First-principles data

Compound; Space group; Case; Method; Result; measured
ordered In0.5Ga0.5Se; P4/mmm, No. 123; +3% equibiaxial strain in (001); GGA-PBEsol; "N(E) within ~0.2 eV of E_F 0.401 states/eV per atom; ⟨σ_∥⟩ (tension positive) 2.512 GPa"; -
TaSeS; -; sheet; GGA-PBE; N(E) within ~0.2 eV of E_F 0.769 states/eV per atom; -
Hf2TaS3Se3; P3m1, No. 156; biaxially strained by -3.6% in the (0001) plane, cell otherwise fixed; GGA-PBEsol; N(E) within ~0.2 eV of E_F 0.310 states/eV per atom; -
θ-CuGa2; P4/mmm, No. 123; +1% [110] uniaxial strain; LDA; "N(E) within ~0.2 eV of E_F 0.243 states/eV per atom; avg. Fermi velocity v_F 11.37 10⁵ m/s; strain energy 0.667 meV atom⁻¹; axial stress under uniaxial loading (tensile positive) 1.438 GPa"; -
vanadium(III) oxychloride; -; free-standing 2D crystal, -1% in-plane biaxial strain; vdW-DF-C09; "N(E) within ~0.2 eV of E_F 0.898 states/eV per atom; spin polarization near the Fermi level 100 %; largest local magnetic moment (spin contribution) 1.887 μB; strain energy 2.101 meV atom⁻¹; average in-plane stress (tensile positive) -1.092 N/m"; -
RhCo; Pm-3m, No. 221; -; GGA-PBEsol; "N(E) within ~0.2 eV of E_F 1.512 states/eV per atom; avg. Fermi velocity v_F 2.911 10⁵ m/s; spin polarization near the Fermi level -82.01 %; largest local magnetic moment (spin contribution) 2.176 μB"; -
Cs2TaBiS6; Fm-3m, No. 225; at the lattice parameters of Cs2TaNbS6; LDA; N(E) within ~0.2 eV of E_F 0.795 states/eV per atom; -
CaCuSi; P-62m, No. 189; -; WC; N(E) within ~0.2 eV of E_F 0.504 states/eV per atom; -
Pb2ZrNbO6; Pmm2, No. 25; -; GGA-PBE; N(E) within ~0.2 eV of E_F 0.395 states/eV per atom; -
Ge2BiInTe5; R3m; -; rev-vdW-DF2; N(E) within ~0.2 eV of E_F 0.256 states/eV per atom; -
RuCo5; Amm2, No. 38; -3% equibiaxial strain in (100); GGA-PBE; "N(E) within ~0.2 eV of E_F 1.166 states/eV per atom; spin polarization near the Fermi level -11.99 %; largest local magnetic moment (spin contribution) 1.627 μB"; -
Au4InSn; R3; -; PBE+D3(BJ); N(E) within ~0.2 eV of E_F 0.291 states/eV per atom; -
RuCoNi3Al5; Amm2, No. 38; +1.5% [010] uniaxial strain; GGA-PBE; "N(E) within ~0.2 eV of E_F 0.470 states/eV per atom; spin polarization near the Fermi level -6.68 %; largest local magnetic moment (spin contribution) 0.621 μB; strain energy 2.050 meV atom⁻¹; axial stress under uniaxial loading (tensile positive) 3.610 GPa"; -
LiCd; P-6m2, No. 187; -; GGA-PBE; "N(E) within ~0.2 eV of E_F 0.416 states/eV per atom; avg. Fermi velocity v_F 9.481 10⁵ m/s"; -
AuBiTe2; R3m, No. 160; -; r²SCAN; "N(E) within ~0.2 eV of E_F 0.549 states/eV per atom; avg. Fermi velocity v_F 6.791 10⁵ m/s"; -
Ni3Fe; R-3m, No. 166; -3.6% axial strain along [0001] at fixed cross-section; GGA-PBEsol; "N(E) within ~0.2 eV of E_F 1.178 states/eV per atom; avg. Fermi velocity v_F 2.733 10⁵ m/s; spin polarization near the Fermi level -65.74 %; largest local magnetic moment (spin contribution) 2.408 μB; strain energy 21.20 meV atom⁻¹; axial stress under uniaxial loading (tensile positive) -17.98 GPa"; unstrained Ni3Fe (phase not stated): ordered moment 2.97 μB (for Fe, ordered alloy, order about 0.9 assumed, neutron diffraction)
Heusler YCu2In; Fm-3m, No. 225; -; PW91; "N(E) within ~0.2 eV of E_F 0.360 states/eV per atom; avg. Fermi velocity v_F 6.768 10⁵ m/s"; -
BaPd2PAs; P4mm, No. 99; -; r²SCAN; N(E) within ~0.2 eV of E_F 0.258 states/eV per atom; -
Pd2MnPt3Ni2; Cmmm, No. 65; -; GGA-PBEsol; "N(E) within ~0.2 eV of E_F 1.383 states/eV per atom; spin polarization near the Fermi level -21.17 %; largest local magnetic moment (spin contribution) 3.432 μB"; -
CoPd; R-3m; -; AM05; "N(E) within ~0.2 eV of E_F 1.096 states/eV per atom; avg. Fermi velocity v_F 3.532 10⁵ m/s; spin polarization near the Fermi level -74.35 %; largest local magnetic moment (spin contribution) 1.863 μB; ΔE (vs. P-6m2 phase) 5.33 meV atom⁻¹"; Co0.5Pd0.5 (alloy, Fm-3m): ordered moment 1.97 μB (for Co, magnetic diffuse neutron scattering)
Mg4PbP2As2; P4/mmm, No. 123; -; GGA-PBEsol; N(E) within ~0.2 eV of E_F 0.626 states/eV per atom; -
RbMnTe2; I-4m2; -; LDA; "N(E) within ~0.2 eV of E_F 0.430 states/eV per atom; avg. Fermi velocity v_F 3.810 10⁵ m/s; spin polarization near the Fermi level 95.14 %; largest local magnetic moment (spin contribution) 3.927 μB"; -
FeMnPdNi; Pmmm; -; GGA-PBEsol; "N(E) within ~0.2 eV of E_F 0.966 states/eV per atom; avg. Fermi velocity v_F 3.305 10⁵ m/s; spin polarization near the Fermi level -58.47 %; largest local magnetic moment (spin contribution) 3.798 μB"; -
TiWCo6; P4/mmm; +2.25% biaxial strain in the (001) plane, other dimensions held; GGA-PBE; "N(E) within ~0.2 eV of E_F 1.055 states/eV per atom; ⟨σ_∥⟩ (tension positive) 11.04 GPa"; -
CaYPS; P4/mmm, No. 123; -; GGA-PBEsol; N(E) within ~0.2 eV of E_F 0.035 states/eV per atom; -
α′-Ag3In; Pm-3m, No. 221; +1.5% equibiaxial strain in (110); revTPSS; "N(E) within ~0.2 eV of E_F 0.288 states/eV per atom; avg. Fermi velocity v_F 12.32 10⁵ m/s; strain energy 4.469 meV atom⁻¹; ⟨σ_∥⟩ (tension positive) 2.720 GPa"; -
LiCaAgAl; F-43m, No. 216; P = 7.5 GPa; GGA-PBE; "N(E) within ~0.2 eV of E_F 0.534 states/eV per atom; avg. Fermi velocity v_F 4.697 10⁵ m/s"; -
TaPdSi4; F222; at 20 GPa; GGA-PBE; N(E) within ~0.2 eV of E_F 0.571 states/eV per atom; -
Co5Cu; P-6m2, No. 187; +1.5% equibiaxial strain in (0001); GGA-PBE; "N(E) within ~0.2 eV of E_F 0.877 states/eV per atom; spin polarization near the Fermi level -62.83 %; largest local magnetic moment (spin contribution) 1.626 μB; strain energy 5.935 meV atom⁻¹; ⟨σ_∥⟩ (tension positive) 5.791 GPa"; -
Hf4AuCu; C2/m, No. 12; biaxially strained by -3% in the (001) plane, cell otherwise fixed; PBEsol+SOC; N(E) within ~0.2 eV of E_F 0.489 states/eV per atom; -
FeCoSeTe; Pmm2, No. 25; -1.5% equibiaxial strain in (001); RPBE; "N(E) within ~0.2 eV of E_F 0.592 states/eV per atom; avg. Fermi velocity v_F 3.053 10⁵ m/s"; -
AuMnC2O6; R-3, No. 148; P = 10 GPa; LDA; "N(E) within ~0.2 eV of E_F 0.389 states/eV per atom; spin polarization near the Fermi level 91.87 %; largest local magnetic moment (spin contribution) 3.494 μB"; -